Calculations on LaSc2In3 (P4/mmm) with r²SCAN+SOC yield a calculated electronic band gap of 0.00 eV. Calculations on the (010) surface of monoclinic Mn2SrF6 (C2/m) (d_slab = 4.1 Å) with HSE06 (remark: not the ground state) yield a calculated electronic band gap of 4.59 eV. Calculations on the (100) surface of Ge2Si (C2) (8.3 Å film, hydrogen-capped) with PBEsol yield a calculated electronic band gap of 1.56 eV. Calculations on the (110) surface of tetragonal AuMgSr2 (P4/mmm) (d_slab = 8.1 Å) with LDA yield a calculated electronic band gap of 0.00 eV. Calculations on the (100) surface of tetragonal Zn5SSe2Te2 (I-4m2) (d_slab = 6.1 Å) with HISS+SOC yield a calculated electronic band gap of 2.58 eV. With HSE06, we obtain for the (100) surface of monoclinic Pd8NbTi2 (C2/m) (d_slab = 13.2 Å) a calculated electronic band gap of 0.00 eV. Calculations on monoclinic Pb3AlCa8Ba4 (Cm) with HSE06 yield a calculated electronic band gap of 0.00 eV. Calculations on orthorhombic SnGe3Te4 (Amm2) with HSE06 yield a calculated electronic band gap of 0.00 eV. Calculations on a (10-10) slab of Rh3MgCa2 (roughly 10 angstroms thick, using the ordered phase's crystallographic axes) with HISS yield a calculated electronic band gap of 0.00 eV. With HSE06, we obtain for the (110) surface of tetragonal Ga5AgMg4 (P4/mmm) (d_slab = 4.2 Å) a calculated electronic band gap of 0.00 eV. Calculations on a 2D sheet of monoclinic HfSeTe (C2/m) (N = 2 layers) with rVV10 yield a calculated electronic band gap of 0.00 eV. Calculations on tetragonal NiRu2Ti (P4/mmm) with vdW-DF2 yield a calculated electronic band gap of 0.00 eV. With HSE06, we obtain for the (110) surface of cubic AlNiGe (F-43m) (d_slab = 5.9 Å) a calculated electronic band gap of 0.00 eV. With HSE06, we obtain for the (010) surface of monoclinic InGeTe3 (P2_1/m) (d_slab = 10.6 Å) a calculated electronic band gap of 0.00 eV. Calculations on trigonal Sb2Se3 (P-3m1) with r²SCAN+D3(BJ) yield a calculated electronic band gap of 0.27 eV. Experiment gives Sb2Se3 (orthorhombic, Pnma) a band gap of 1.2 eV (0 K, approximate). Calculations on the (101) surface of tetragonal Ag2PdSc3 (P4/mmm) (d_slab = 9.5 Å) with HSE06 yield a calculated electronic band gap of 0.00 eV. Calculations on the (11-20) surface of Hf4AuC2P (P-6m2) (6.6 Å film) with HSE06 yield a calculated electronic band gap of 0.00 eV. Calculations on a (010) film of TaPd6Cu5 (about 12 Å thick ({110} on the underlying tetragonal axes), with Ag for the outermost Cu) with LDA yield a calculated electronic band gap of 0.00 eV. Calculations on rhombohedral CuCs5Sb2 (R-3m) with HSEsol yield a calculated electronic band gap of 1.37 eV. With HSEsol+SOC, we obtain for the (001) surface of tetragonal BiMg8 (I4/mmm) (d_slab = 8.9 Å) a calculated electronic band gap of 0.00 eV. With PBEsol, we obtain for Li2IrI6 (P-31m) a calculated electronic band gap of 0.00 eV. Calculations on Co8Pt3 (C2/m) with r²SCAN+rVV10 yield a calculated electronic band gap of 0.00 eV. With N12-SX, we obtain for the (11-20) surface of CsRbY2Se4 (P-6m2) (8.4 Å film) a calculated electronic band gap of 3.14 eV. Calculations on the (001) surface of monoclinic Ni6CoHf2 (C2/m) (d_slab = 11.9 Å) with r2SCAN yield a calculated electronic band gap of 0.00 eV. With HSE06, we obtain for the (10-11) surface of MgBe2N2 (P-3m1) (9.1 Å film) a calculated electronic band gap of 3.72 eV. Calculations on the (11-20) surface of rhombohedral HgNa2K2As2 (R-3m) (d_slab = 5.3 Å) with r²SCAN+D3(BJ)-ATM yield a calculated electronic band gap of 1.12 eV. With LDA, we obtain for the (110) surface of tetragonal KRb4F5 (I4/m) (d_slab = 12.4 Å) a calculated electronic band gap of 4.74 eV. With HSE06+D3, we obtain for orthorhombic Mo2S3Se (Pmc2_1) a calculated electronic band gap of 1.50 eV. As measured, Mo2S3Se (alloy, P63/mmc) has an optical gap of 1.79 eV (1 layer, photoluminescence). Calculations on the (001) surface of ScAgSe2 (P212121) (6.5 Å film) with HSE06 yield a calculated electronic band gap of 2.79 eV. With r²SCAN+SOC, we obtain for the (10-10) surface of trigonal Zr6CN2 (P-31m) (d_slab = 4.9 Å) a calculated electronic band gap of 0.00 eV. With HSE06+D3(BJ), we obtain for monoclinic CdVTaBr6 (Cm) a calculated electronic band gap of 0.00 eV. Calculations on the (110) surface of tetragonal TiSc4N5 (I4/mmm) (d_slab = 4.4 Å) with HSE06 yield a calculated electronic band gap of 0.00 eV.